Simulation summary

At the PBE level, a neutral Ta interstitial in TaNbC2 (P-6m2) (32-atom cell, from the pure elements) (remark: doubtful: it includes the strain energy of another functional's geometry) shows an energy of formation of 5.67 eV.
According to PBEsol, the (0 1 0) face of Hf2TiC3 (Cmmm, No. 65) (20.3 Å thick) has a D(E) averaged from about 0.2 eV below to about 0.2 eV above EF of 0.135 states/eV per atom.
According to PET-OMat-S (machine-learned potential), a substitutional tin impurity at the zinc site (next to 8 Al and 4 Zn) in Zn3Al5 (P2/m, No. 10) (1 out of 12) has an energy of substitution of 0.68 eV.
At the AM05 level, Mg2TiGeO6 (R3, No. 146) shows a calculated largest energy gap near the Fermi level of 3.119 eV and a calculated energy gap between occupied and unoccupied states of 3.119 eV.
At the BLYP level, a neutral germanium vacancy (site 1 of 2) in Si2CGe (P3m1, No. 156) (periodic cell with 32 atoms) shows a D(E) averaged from about 0.4 eV below to about 0.4 eV above EF of 0.158 states/eV per atom.
At the SevenNet-0 (machine-learned potential) level, a substitutional nitrogen impurity at the oxygen site (next to 2 Zr) in ordered PbZr0.5Ti0.5O3 (Pm, No. 6) (1 out of 18) (remark: doubtful: it relaxed to a cell whose proportions differ from the given one's by over 8%) shows an energy of substitution of 4.54 eV.
At the PBEsol level, the (0 0 1) face of Ni3Al4 (C2/m, No. 12) (9.1 Å thick) shows a surface energy per unit area of 1.63 J/m^2.
At the r2SCAN level, a film with its surfaces parallel to the (010) planes of FeNiB2 (around 7 Å in thickness, indices relative to the ordered structure's axes) shows a D(E) averaged from about 0.2 eV below to about 0.2 eV above EF of 0.385 states/eV per atom, an electron spin polarization in an energy window around EF of -2.90 % and a maximum site-projected spin moment of 2.284 Bohr magnetons.
When Bi2SeTe2 (R-3m) is measured, the band gap is 0.3 eV (n-type). At the RPBE+D3(BJ) level, a 2D sheet of tetradymite-type Bi2SeTe2 (R-3m, No. 166) (layer count 3) shows a calculated band gap of 0.56 eV.
According to PBE+D3(BJ), a substitutional phosphorus impurity at the sulfur site (next to 3 Sn) in TiSnS2Te2 (P3m1, No. 156) (1 out of 8) has a D(E) averaged from about 0.4 eV below to about 0.4 eV above EF of 0.457 states/eV per atom.
According to LDA, a 2D sheet of InSbTe3 (R3m, No. 160) (layer count 2) (remark: doubtful) has a work function φ of 5.29 eV.
At the PBE+D3(BJ) level, the (100) surface of Mg3SSe2 (I-4m2) (8.3 Å film) (remark: doubtful: it includes the strain energy of another functional's geometry) shows a surface energy per unit area of 0.70 J/m^2.
At the r2SCAN level, a 2D sheet of H4SnN2F2 (C2/m, No. 12) (layer number N = 1) shows an ionization energy of 6.29 eV.
At the PET-OMat-S+D3(BJ) (machine-learned potential) level, a 2D sheet of gamma-GaSe (R3m, No. 160) (layer number N = 1) shows a cleavage energy of 0.29 J/m^2.
When Si (Fd-3m) is measured, the volume is 20.02 Å³/atom (298 K, diffraction). According to PBEsol, beta-tin Si has a mean atomic volume of 15.0 Å³/atom.
Measurements on AlN (P63mc) find an ionisation energy of 9.5 eV (air-exposed epitaxial film, unchanged after sputter and anneal, synchrotron ARUPS). At the HSE06@PBE level, a 2D sheet of AlN (P-6m2, No. 187) (layer count 2) (remark: doubtful) shows an ionization energy of 6.45 eV.
At the r2SCAN level, a film with its surfaces parallel to the (001) planes of CoPt (approximately 9 Å thick, {311} in cubic notation, with iridium replacing the outermost platinum) shows a D(E) averaged from about 0.2 eV below to about 0.2 eV above EF of 0.922 states/eV per atom, an electron spin polarization in an energy window around EF of -50.86 % and a maximum site-projected spin moment of 2.146 Bohr magnetons.
At the MACE-MPA-0 (machine-learned potential) level, a substitutional phosphorus impurity at the selenium site (next to 1 Pt and 2 Ti) in TiPtSe2Te2 (Pm, No. 6) (1 out of 8) (remark: doubtful: it includes the strain energy of another functional's geometry) shows an energy of substitution of 1.22 eV.
At the PBEsol level, SiC (P6_3/mmc, No. 194) shows a D(E) averaged from about 0.2 eV below to about 0.2 eV above EF of 0.120 states/eV per atom.
According to PBE, HfSn2S6 (R-3) has a reciprocal of the direction-averaged inverse hole effective mass of 0.539 m_0.
According to PBE+D3(BJ)-ATM, a substitutional titanium impurity at the aluminum site in ScAl2Ga3As6 (P31m, No. 157) (1 out of 6) (remark: doubtful: the moment doesn't fit the electron count, so bands are partly filled on this k-mesh) has a total spin magnetic moment of the cell of 0.750 Bohr magnetons and a maximum site-projected spin moment of 0.427 Bohr magnetons.
Measurements on Cd (hcp (A3), P63/mmc) find a work function of 3.92 eV (thermionic). According to PBEsol, the (0001) face of hcp Cd (P6_3/mmc, No. 194) (13.2 Å thick) has a work function φ of 4.00 eV.
At the PBEsol level, Pb3GeSn2 (Imm2, No. 44) shows a ΔEf of 0.23 eV atom⁻¹.
At the PBEsol level, ordered In0.25Al0.125Ga0.625As (Cm, No. 8) shows a ΔEf of -0.28 eV atom⁻¹.